DFT results

DFT-HSE06 run on CdCl₄CuH₈O₄ (P1̄), S_O (2-fold site), 1 of 8 replaced (remark: doubtful) finished: calculated widest gap near the Fermi level = 3.179 eV
HSE12 run on SiTe (Cmc2₁), S_Te, 4.17% S-doped (remark: doubtful: the step to a band edge, which was taken from another method's bands, may not hold here) finished: calculated widest gap near the Fermi level = 1.313 eV, calculated gap between filled and empty levels = 1.313 eV; vs observed: undoped SiTe (amorphous): optical gap = 1.24 eV (mobility edge to mobility edge transition, pump-probe reflectivity)
r2SCANh run on IrLi₃O₄ (P1̄) finished: calculated widest gap near the Fermi level = 1.829 eV, calculated gap between filled and empty levels = 1.829 eV, largest spin moment on one atom = 0.951 μB
HSE06+D3(BJ) run on AgCNO (Cmcm), Zn_Ag, 12.5% Zn-doped finished: calculated widest gap near the Fermi level = 2.640 eV, calculated gap between filled and empty levels = 0.000 eV; vs observed: undoped AgCNO (Cmcm): optical gap = 4.0 eV (optical)
DFT-HSE06 run on Ga₄N₃P (Pmn2₁), Liᵢ (q = 0), 32 atoms/cell finished: calculated widest gap near the Fermi level = 2.312 eV, calculated gap between filled and empty levels = 0.000 eV
M05 run on CaCuF₅ (C2/c), O_F (site 1 of 3), 5% O-doped (remark: not the ground state) finished: calculated widest gap near the Fermi level = 1.547 eV, calculated gap between filled and empty levels = 1.547 eV, net spin moment of the cell = 7 μB, largest spin moment on one atom = 1.212 μB
DD-r2SCANH run on lithium niobate-type GeO₃Zn, Si_Zn, 1 of 8 replaced finished: calculated widest gap near the Fermi level = 2.929 eV, calculated gap between filled and empty levels = 2.929 eV
DFT-PBEsol run on As₃B₆PSb₂ (P3m1), Si_As (site 1 of 3), 1 of 12 replaced finished: calculated widest gap near the Fermi level = 0.420 eV, calculated gap between filled and empty levels = 0.000 eV
GW (G₀W₀@r2SCAN) run on Na₃OPS₃ (Cmc2₁) finished: calculated widest gap near the Fermi level = 5.164 eV, calculated gap between filled and empty levels = 5.164 eV
HISS run on Cd₆HgS₄Se₃ (R3m) finished: calculated widest gap near the Fermi level = 1.715 eV, calculated gap between filled and empty levels = 1.715 eV
DFT-HSE06 run on ilmenite-type O₃SnZn (R3̄), Cd_Sn, 25% Cd-doped finished: calculated widest gap near the Fermi level = 1.851 eV, calculated gap between filled and empty levels = 0.973 eV, net spin moment of the cell = 2 μB, largest spin moment on one atom = 0.339 μB; vs observed: undoped O3SnZn (R-3): band gap = 3.7 eV (powder, optical absorption)
DFT-HSE06 run on CaWO4 (C2/c) finished: calculated widest gap near the Fermi level = 5.587 eV, calculated gap between filled and empty levels = 5.587 eV
SCAN+rVV10 run on La₂NaO₆Ru (P2₁/c) (remark: not the ground state) finished: calculated widest gap near the Fermi level = 1.179 eV, calculated gap between filled and empty levels = 1.179 eV
DFT-HSE06 run on Tl2SeBr6 (I4/m), neutral Se vacancy, 36-atom cell finished: calculated widest gap near the Fermi level = 1.919 eV, calculated gap between filled and empty levels = 1.919 eV
DFT-HSE06 run on Bi₂BrS₄Sc (C2/m), I_Br, 1 of 6 replaced finished: calculated widest gap near the Fermi level = 2.573 eV, calculated gap between filled and empty levels = 2.573 eV
r2SCAN-L run on H₄Li₃Rh (Cmcm) finished: calculated widest gap near the Fermi level = 0.509 eV, calculated gap between filled and empty levels = 0.509 eV
DFT (LDA) run on PtS₈Sn₃ (R3̄m) finished: calculated widest gap near the Fermi level = 0.808 eV, calculated gap between filled and empty levels = 0.808 eV
DD-RSH-CAM run on CaGeO₃ perovskite (Pnma), Ni_Ge, 1 of 8 replaced finished: calculated widest gap near the Fermi level = 4.449 eV, calculated gap between filled and empty levels = 4.449 eV
DFT-HSE06 run on Mo₂Se₅TeV, Nb_Mo (next to 4 Se and 2 Te) in a sheet, 1 of 6 replaced finished: calculated widest gap near the Fermi level = 0.631 eV, calculated gap between filled and empty levels = 0.631 eV, net spin moment of the cell = 2 μB, largest spin moment on one atom = 1.296 μB
optB88-vdW run on S₅Te₂Zn₇ (Cm), Va_Zn (q = 0) (site 3 of 7), 28 atoms/cell (remark: doubtful: the moment doesn't fit the electron count, so bands are partly filled on this k-mesh) finished: calculated widest gap near the Fermi level = 1.301 eV, calculated gap between filled and empty levels = 0.000 eV
r2SCAN-L run on orthorhombic BeN₂Si (Pna2₁) finished: calculated widest gap near the Fermi level = 5.554 eV, calculated gap between filled and empty levels = 5.554 eV
GW (G₀W₀@r2SCAN) run on CaF₄Pd (I4/mcm), Sr_Ca, 1 of 4 replaced (remark: doubtful) finished: calculated widest gap near the Fermi level = 4.813 eV
SCAN0 run on BiSF (Pnma), neutral F interstitial, 24-atom cell (remark: doubtful) finished: calculated widest gap near the Fermi level = 2.347 eV
sX-LDA run on zinc blende SZn, Te_S, 1 of 16 replaced finished: calculated widest gap near the Fermi level = 2.749 eV, calculated gap between filled and empty levels = 2.749 eV; vs observed: undoped SZn (β, F-43m): band gap = 3.66 eV
M06-SX run on Pb₂SeSnTe₂ (P1) finished: calculated widest gap near the Fermi level = 0.615 eV, calculated gap between filled and empty levels = 0.615 eV
DFT-PBEsol run on MgZnSi2P4 (I-4), In substituting for Mg, 1 in 5 finished: calculated widest gap near the Fermi level = 1.186 eV, calculated gap between filled and empty levels = 0.000 eV
TASK run on cotunnite (Cl₂Pb) (Pnma), Ga_Pb, 1 of 8 replaced (remark: doubtful) finished: calculated widest gap near the Fermi level = 2.181 eV; vs observed: Cl2Pb (Pnma): band gap = 4.86 eV (probably a direct gap, at an unstated temperature, from optical spectra, on microcrystals embedded in NaCl)
r2SCAN+rVV10 run on ordered Cd₀.₈Zn₀.₂Se₀.₂Te₀.₈ (Cm), Va_Cd (q = 0) (site 2 of 4), 30 atoms/cell finished: calculated widest gap near the Fermi level = 1.340 eV, calculated gap between filled and empty levels = 0.000 eV
DFT-r2SCAN run on BaO₆PbZr₂ (Cm), Cuᵢ (q = 0), 30 atoms/cell finished: calculated widest gap near the Fermi level = 1.734 eV, calculated gap between filled and empty levels = 0.000 eV
HISS run on Cu₂S₄SiSr (I4̄2m) finished: calculated widest gap near the Fermi level = 3.089 eV, calculated gap between filled and empty levels = 3.089 eV; vs observed: Cu2S4SiSr (trigonal): band gap = 3.04 eV
r2SCAN+rVV10 run on O₃SiZn ilmenite, Sb_Si, 1 of 8 replaced finished: calculated widest gap near the Fermi level = 2.658 eV, calculated gap between filled and empty levels = 0.270 eV
r2SCAN+SOC run on KNbO3 (Amm2), Rb substituting for K, 1 in 6 finished: calculated widest gap near the Fermi level = 2.533 eV, calculated gap between filled and empty levels = 2.533 eV